Calculated properties

Formula; Symmetry; System; Theory; Remark; Result; experimental value
Zn2PbAs3; Cm; -; HSE; -; calculated E_g 0.00 eV; -
Cl₆FeTl; R3̄, No. 148; -; SCAN; doubtful: it includes the strain energy of another functional's geometry; E_f -0.88 eV per atom; -
C6H8Al2O4; P-1; -; rVV10; -; "a-axis lattice constant 4.991 Å; lattice parameter b 5.058 Å; unit-cell parameter c 8.245 Å; density ρ 1.675 g cm⁻³; average nearest-neighbor distance 1.156 Å; minimum first-shell distance around Al 1.757 Å"; -
Mg₂Sc₂Ta; I4/mmm, No. 139; -; DFT-LDA; doubtful: it includes the strain energy of another functional's geometry; E_f 0.05 eV per atom; -
Al₃NiRu; P3m1, No. 156; -; MS0; -; E_f -0.55 eV per atom; -
GeOs₄P₃Sr₂; Amm2, No. 38; -; N12; -; D(E) averaged from about 0.2 eV below to about 0.2 eV above E_F 0.402 states/eV per atom; -
LiNOV; Pmmn, No. 59; -; HSE; -; calculated E_g 0.00 eV; -
AuCu₉Ni₂; P4/mmm, No. 123; -; r2SCAN-L; -; average volume per atom 12.1 Å³ per atom; -
IrMoSi; Pnma, No. 62; keeping the MoCoSi lattice; r²SCAN; -; D(E) averaged from about 0.4 eV below to about 0.4 eV above E_F 0.570 states/eV per atom; -
Cd₂Hg₂S₃Se; Pmm2, No. 25; -; CAM-B3LYP; -; calculated E_g 3.55 eV; -
AgCuGa₂V₄; Pm, No. 6; -; PET-OMat-S (machine-learned potential); -; average volume per atom 14.3 Å³ per atom; -
Cs₃FO₄; I4/mmm, No. 139; -; WC; doubtful: it includes the strain energy of another functional's geometry; E_f -1.45 eV per atom; -
AlNZr₃; Cmcm, No. 63; uniaxially strained by +2% along [010]; r²SCAN; -; "D(E) averaged from about 0.2 eV below to about 0.2 eV above E_F 0.538 states/eV per atom; energy difference ΔE with respect to the unstrained lattice 3.706 meV per atom; uniaxial stress σ (positive in tension) 3.274 GPa"; -
As₂GeMg; P4̄m2, No. 115; -; GGA-PBEsol; -; average volume per atom 24.6 Å³ per atom; -
Ruddlesden-Popper O₄Sr₂Ti; -; -; WC; -; calculated E_g 2.00 eV; band gap = 3.25 eV (powder, photoelectrochemical photocurrent spectrum)
Nb2Al; I4/mmm; -; PET-OMAD-S (machine-learned potential); -; average volume per atom 17.1 Å³ per atom; -
Cd₃Se₄Sn; I4/mmm, No. 139; (001)-plane biaxial strain: -3%; PET-MAD-S 1.6 (machine-learned potential); -; "energy difference ΔE with respect to the unstrained lattice 17.48 meV per atom; average in-plane stress (σ_xx + σ_yy)/2 (tensile > 0) -4.200 GPa"; -
P₂ScTi₃; I4mm, No. 107; -; PET-OMat-S (machine-learned potential); -; E_f -1.08 eV per atom; -
Nb5Zn; P4/mmm; on the lattice of Zr5Zn; WC; -; calculated E_g 0.00 eV; -
FeIrMoPb; R3m, No. 160; -; r2SCAN-L; doubtful: it includes the strain energy of another functional's geometry; E_f 0.48 eV per atom; -
Cu₂FeNi₄; C2/m, No. 12; -; GGA-PBEsol; -; lowest zone-center optical phonon frequency (negative if imaginary) 122.7 cm⁻¹; -
AsGa₄NP₂; P3m1, No. 156; pressure: 7.5 GPa; r²SCAN; -; "a-axis lattice constant 3.643 Å; unit-cell parameter c 12.04 Å; density ρ 5.157 g cm⁻³; average nearest-neighbor distance 2.172 Å"; -
RuSe₃Sr; Pnma, No. 62; -; r²SCAN; -; "D(E) averaged from about 0.4 eV below to about 0.4 eV above E_F 0.904 states/eV per atom; G_VRH 20.82 GPa; modulus of elasticity (Hill average) 56.54 GPa; Poisson's ratio (Hill) 0.358; polycrystalline P-wave velocity 3.865 km/s; polycrystalline transverse sound velocity 1.819 km/s"; -
Cd₄Li₃Mg; P4̄m2, No. 115; -; r²SCAN; -; D(E) averaged from about 0.2 eV below to about 0.2 eV above E_F 0.262 states/eV per atom; -
rock-salt BrK; Fm3̄m, No. 225; -; evGW0@r2SCAN; -; calculated E_g (direct) 7.743 eV; band gap = 7.4 eV
Nb₂Se; P4/nmm, No. 129; -; HSE06+D3(BJ); -; E_f -0.67 eV per atom; -
ClITeZr; R3m, No. 160; -; HSE06+D3(BJ); -; "calculated E_g (direct) 1.246 eV; harmonic average of the effective mass of holes over crystal directions 0.764 mₑ"; -
CdH12TeO9; R3; -; PBEsol+D3; -; calculated E_g 4.24 eV; -
naphthalene (C₁₀H₈); -; pressure: 1 GPa; r2SCAN+D3(BJ); -; "longest H–neighbour distance in the first coordination sphere 1.084 Å; volumetric change -6.758 %"; -
S₅SnTeV₂; P3m1, No. 156; -; rMS-RPBEl; -; magnetization M 0.22 μB per atom; -
Fe₂NbNi₈; C2/m, No. 12; -; r²SCAN; doubtful; E_f -0.11 eV per atom; -
MgTi3Ru4; R-3m; +2% biaxial strain in the (0001) plane; HSE; -; "D(E) averaged from about 0.2 eV below to about 0.2 eV above E_F 0.367 states/eV per atom; energy difference ΔE with respect to the unstrained lattice 11.42 meV per atom; average in-plane stress (σ_xx + σ_yy)/2 (tensile > 0) 6.556 GPa"; -